Task: estimate the DFT (PBE) result for monoclinic ordered Sn0.5Si0.5O2 [P21] ((001) plane strained biaxially by +2%) (remark: doubtful).
Answer: direction-averaged hole mass mh (harmonic mean) 4.124 m_e

Q: What does PBE0 give for trigonal Sr2GeMnO6 [P-3m1] (in the Sr2PbMnO6 lattice)?
A: The maximum site-projected spin moment is 2.752 Bohr magnetons.

Q: What does DFT-LDA give for MnFeNi6 [P4/mmm]?
A: The total magnetic moment per atom is 1.13 μ_B/atom.

Q: What does AM05 give for monoclinic BaBiO3 [C2/m]?
A: The near-Fermi-level density of states (DOS, window half-width ≈ 0.2 eV) is 0.071 states/eV per atom.

Q: What does CHGNet 0.3.0 (machine-learned potential) give for cubic RuSi2 [Fm-3m]?
A: The atomic volume is 15.8 A^3/atom.

Q: What does DFT (PBE) give for tetragonal ordered Ba0.5Sr0.5NbO3 [P4/mmm]?
A: The near-Fermi-level density of states (DOS, window half-width ≈ 0.2 eV) is 0.256 states/eV per atom, the isotropic shear modulus μ (Hill approximation) is 82.69 GPa, the E_Hill is 213.8 GPa, the elastic stiffness coefficient c11 is 276.7 GPa, the elastic stiffness coefficient c12 is 138.6 GPa and the elastic stiffness coefficient c13 is 99.01 GPa.

Q: What does DFT (PBEsol) give for hexagonal TiBaO3 [P63/mmc]?
A: The bulk elastic modulus is 155 GPa.
As measured, TiBaO3 (P4mm) has a bulk modulus of 161.92 GPa.

Task: estimate the DFT (PBEsol) result for a 2D sheet of CrAgP2Se6 (uniaxial ΔL/L0 = +1.2% along the in-plane direction orthogonal to a shortest lattice vector).
Answer: total magnetic moment per atom 0.30 μ_B/atom

Task: estimate the rev-vdW-DF2 result for 2H-MoTe2 [P63/mmc] (+2% uniaxial strain along [11-20]) (remark: without LO-TO splitting).
Answer: maximum zone-center phonon frequency (no LO-TO splitting) 283 cm-1
Measurements on unstrained MoTe2 (P63/mmc) find a highest zone-centre phonon of 290 cm⁻¹ (micro-Raman).

Q: What does DFT (PBEsol) give for Sc2MgS4 thiospinel?
A: The atomic volume is 21.2 A^3/atom.
As measured, it has a volume of 21.43 Å³/atom (diffraction).

Q: What does r2SCAN meta-GGA give for tetragonal FeHgBa2S4 [P4/mmm] ((110) plane strained biaxially by +1%) (remark: doubtful: it includes the strain energy of another functional's geometry)?
A: The strain-induced change in total energy is -5.976 meV atom⁻¹.

Task: estimate the DFT (PBE) result for cubic NbTi7 [Im-3m].
Answer: near-Fermi-level density of states (DOS, window half-width ≈ 0.2 eV) 2.172 states/eV per atom

Q: What does DFT (PBE) give for rhombohedral Li2Sb2O3Te3 [R3]?
A: The near-Fermi-level density of states (DOS, window half-width ≈ 0.2 eV) is 0.100 states/eV per atom.

Q: What does DFT (PBE) give for B2 CsCl ((001) plane strained biaxially by +1.5%)?
A: The strain-induced change in total energy is 1.801 meV atom⁻¹ and the ⟨σ∥⟩ (tension positive) is 0.514 GPa.

Q: What does DFT (PBE) give for tetragonal ordered Hf0.5Zr0.5N [P4/mmm]?
A: The bulk elastic modulus is 260 GPa.

Q: What does DFT (PBEsol) give for tetragonal ordered InP0.5As0.5 [P-4m2] (+2.25% uniaxial deformation along [001])?
A: The atomic volume is 27.0 A^3/atom.

Task: estimate the PET-OMat-S (machine-learned potential) result for orthorhombic Mo2Ta [Fmmm].
Answer: atomic volume 16.5 A^3/atom

Task: estimate the DFT (PBEsol) result for rhombohedral ordered KCl0.6Br0.4 [R-3m] (applied [0001]–[11-20] shear of +2.4%).
Answer: electron band mass 0.41 m_e

Task: estimate the PET-OMAD-S (machine-learned potential) result for Li3Pb [Fm-3m].
Answer: isotropic shear modulus μ (Hill approximation) 14.20 GPa, E_Hill 35.96 GPa, elastic stiffness coefficient c11 31.76 GPa, elastic stiffness coefficient c12 22.62 GPa, elastic stiffness coefficient c44 28.88 GPa and Poisson's ratio νH in the Hill approximation 0.267

Task: estimate the PBE+D3(BJ) result for SnPtS3Se [P3m1] (-0.8% biaxial strain in the (0001) plane).
Answer: softest optical mode frequency at q = 0 (negative if unstable) 26.59 cm-1

Task: estimate the SevenNet-l3i5 (machine-learned potential) result for orthorhombic TaW2TiSi4 [Pmm2].
Answer: isotropic shear modulus μ (Hill approximation) 53.13 GPa, E_Hill 143.5 GPa, Poisson's ratio νH in the Hill approximation 0.350, aggregate compressional wave velocity VP 4.853 km s⁻¹, aggregate shear-wave velocity VS 2.329 km s⁻¹ and Debye temperature (elastic) 316.0 K

Q: What does r2SCAN meta-GGA give for cubic AlFeZrHf [F-43m]?
A: The near-Fermi-level density of states (DOS, window half-width ≈ 0.2 eV) is 1.304 states/eV per atom and the average electron speed at the Fermi level is 1.940 10⁵ m/s.

Task: estimate the DFT (PBEsol) result for tetragonal SnCu2Au2Sb [I4mm].
Answer: heat of formation -0.08 eV atom⁻¹

Q: What does DFT (PBE) give for monoclinic ordered Mg0.75Zn0.25O [C2/m] (remark: without LO-TO splitting)?
A: The maximum zone-center phonon frequency (no LO-TO splitting) is 539 cm-1.

Task: estimate the DFT (PBE) result for monoclinic Pd3Fe2Mn [P2/m] (in the MnFe2Ni3 lattice).
Answer: theoretical VBM–CBM gap 0.00 eV

Task: estimate the PET-OMat-S (machine-learned potential) result for monoclinic PdNi2PtGe2Si2 [Pm].
Answer: heat of formation -0.42 eV atom⁻¹

Task: estimate the TPSS result for orthorhombic W3VGe4Si4 [Imm2].
Answer: near-Fermi-level density of states (DOS, window half-width ≈ 0.4 eV) 0.274 states/eV per atom

Q: What does vdW-DF-cx give for tetragonal CoFeMn [I4mm] (-1% uniaxial deformation along [110]) (remark: doubtful)?
A: The near-Fermi-level density of states (DOS, window half-width ≈ 0.2 eV) is 1.397 states/eV per atom, the average electron speed at the Fermi level is 2.754 10⁵ m/s, the degree of spin polarisation around EF is -20.09 %, the maximum site-projected spin moment is 1.364 Bohr magnetons, the strain-induced change in total energy is 0.795 meV atom⁻¹ and the uniaxial stress (tension positive) is -2.464 GPa.

Task: estimate the r2SCAN meta-GGA result for trigonal CdPb2Se3 [P-3m1].
Answer: elastic stiffness coefficient c33 84.95 GPa, elastic stiffness coefficient c44 28.76 GPa, Poisson's ratio νH in the Hill approximation 0.323, aggregate compressional wave velocity VP 3.393 km s⁻¹, aggregate shear-wave velocity VS 1.733 km s⁻¹ and Debye temperature (elastic) 192.6 K

Q: What does DFT (PBE) give for tetragonal Ti2HfN3 [I4/mmm] ((001) plane strained biaxially by +0.75%)?
A: The atomic volume is 10.6 A^3/atom.

Q: What does rigid-ion Morse (force field) give for monoclinic ordered Ge0.25Si0.75O2 [P2/m] (-1.2% uniaxial deformation along [100])?
A: The strain-induced change in total energy is 1.390 meV atom⁻¹ and the uniaxial stress (tension positive) is -4.382 GPa.

Q: What does Stillinger-Weber (force field) give for a 2D sheet of MoSeTe (uniaxial ΔL/L0 = +0.75% along the in-plane direction orthogonal to a shortest lattice vector) (remark: without LO-TO splitting)?
A: The maximum zone-center phonon frequency (no LO-TO splitting) is 379 cm-1.